Calculated properties

compound & symmetry & case & functional & remark & result & measured \\
\hline
Cu1 H4 N1 O3 S1 & R-3 & - & r²SCAN+U & - & V/N 10.4 Å^3/atom & - \\
B1 Mo1 Ti2 & Cmcm & - & DFT-r2SCAN & the magnetic order is undecided & maximum magnetic moment on an individual atom 0.25 μB; magnetization 0.00 T; modulus of the electron spin polarization P(E$_{F}$) 0.00 %; magnetic energy difference ΔE = E$_{other}$ − E$_{FM}$ (lowest-energy other order) -1 meV per magnetic atom & - \\
B6 Ni2 Y3 & Immm & - & DFT-PBEsol & - & ω$_{log}$ 36.8 meV; intrinsic London penetration depth 58 nm; superconducting coherence length in the clean limit 1089 nm; product λ⟨ω²⟩ of EPC constant and mean square phonon frequency 833 meV² & - \\
W4Re3Ru & Im-3m & - & time-dependent r²SCAN & - & energy of the dominant peak in the electron energy-loss spectrum from time-dependent DFT 27.0 eV & - \\
Hf6NbN7 & R-3 & - & isotropic Eliashberg theory in r²SCAN & - & isotropic Migdal–Eliashberg critical temperature 16.9 K & - \\
CdP2 & Pna21 & - & DFT-r2SCAN & - & theoretical band-gap energy 1.63 eV & CdP2 (P43212): band gap = 2.06 eV (single crystal, 300 K) \\
Pb1 S7 Zr4 & R-3m & - & r²SCAN+rVV10 & - & density 4.86 g/cm3; ΔE vs. competing phases 69 meV atom⁻¹; energy of cohesion 5.67 eV atom⁻¹; electronic DOS g(E$_{F}$) 0.38 per eV per atom & - \\
As1 Sc1 Se3 & R3m & - & DFT-HSE06 & - & theoretical E$_{g}$^dir 1.43 eV & - \\
As1 Ge1 P1 Zn1 & Cc & - & DD-r²SCANH with spin-orbit coupling & - & theoretical band-gap energy 1.52 eV & - \\
CaCu2O2 & Pnma & - & r²SCAN+U & - & E$_{form}$ -1.64 eV atom⁻¹ & - \\
TaSi2N4 & P63/mmc & - & DFT-r2SCAN & - & bulk modulus B$_{0}$ 109 GPa & - \\
Al1 Mg1 P1 S1 & R3m & - & DFT-r2SCAN & - & E$_{form}$ -1.15 eV atom⁻¹ & - \\
Au1 Ir1 Mg2 Sb2 & P-4m2 & - & r²SCAN+rVV10 & - & second-largest principal plasma energy ħω_p as a fraction of the largest 1; solar absorptance of a flat surface 45 %; visible light transmission (VLT) at 10 nm film thickness 57 %; plasmonic quality factor −ε$_{1}$/ε$_{2}$ at 633 nm 0.45; R at 633 nm 46 %; reflectance difference between polarizations at 633 nm 20 points & - \\
LaLu2Si6N11 & P4bm & - & DFT-r2SCAN & - & theoretical band-gap energy 3.54 eV & - \\
Ga2 In1 Se4 & Imm2 & - & r²SCAN+rVV10 & - & net magnetization 0.00 Bohr magnetons per atom & - \\
Hf16 N15 & Im-3m & - & DFT-r2SCAN & - & bulk modulus B$_{0}$ 270 GPa & - \\
Bi2 Mg4 O9 & P-3c1 & - & DFT-r2SCAN & - & highest principal lattice thermal conductivity (LTC) at 300 K from an r2SCAN phonon BTE calculation 9.07 W/(m K) & - \\
Ag2ZnSnS4 & Pmn21 & - & r²SCAN+rVV10 & - & V/N 22.6 Å^3/atom & - \\
Au1 Os8 Sb6 Sn3 Ta9 & P31m & temperature: 300 & DFT-r2SCAN & - & highest principal lattice thermal conductivity (LTC) at 300 K from an r2SCAN phonon BTE calculation 13.69 W/(m K); average lattice thermal conductivity κ$_{L}$ at 300 K without isotope scattering (Boltzmann transport equation, r2SCAN) 13.60 W/(m K); four-phonon contribution to the total scattering rate of heat-carrying phonons at 300 K (BTE, r2SCAN) 2.4 %; phonon mean free path at which the normalized cumulative κ$_{L}$ reaches 0.5 (BTE with r2SCAN, T = 300 K) 99.2 nm; lattice contribution to the thermal conductivity along a at 300 K (Boltzmann transport, r2SCAN functional) 13.40 W/(m K); κ$_{L}$ along b at 300 K (r2SCAN, phonon BTE) 13.40 W/(m K) & - \\
alpha-MnTe & P6$_{3}$/mmc & - & DFT-HSE06 & - & theoretical E$_{g}$^dir 2.14 eV; theoretical SOC-corrected band gap 1.07 eV & smallest direct gap = 1.3 eV (NiAs type, approximate), band gap = 1.27 eV (NiAs type) \\
Ag2 Hg1 Si1 Te4 & Pc & temperature: 600, bands: hse06, carriers: electrons, doping: 19 & perturbation theory (r²SCAN) & - & electronic contribution to the dielectric constant as entered in AMSET 10.1 & - \\
Bi2 Cs2 Zr1 & Ibam & - & DFT-r2SCAN & - & net magnetization 0.00 Bohr magnetons per atom & - \\
Lu1 N2 Y1 & R-3m & - & DFT-r2SCAN & - & density 8.68 g/cm3; ΔE vs. competing phases 8 meV atom⁻¹; energy of cohesion 6.51 eV atom⁻¹ & - \\
Be4 Ni3 Si2 & R3m & - & DFT-PBEsol & - & V/N 9.9 Å^3/atom & - \\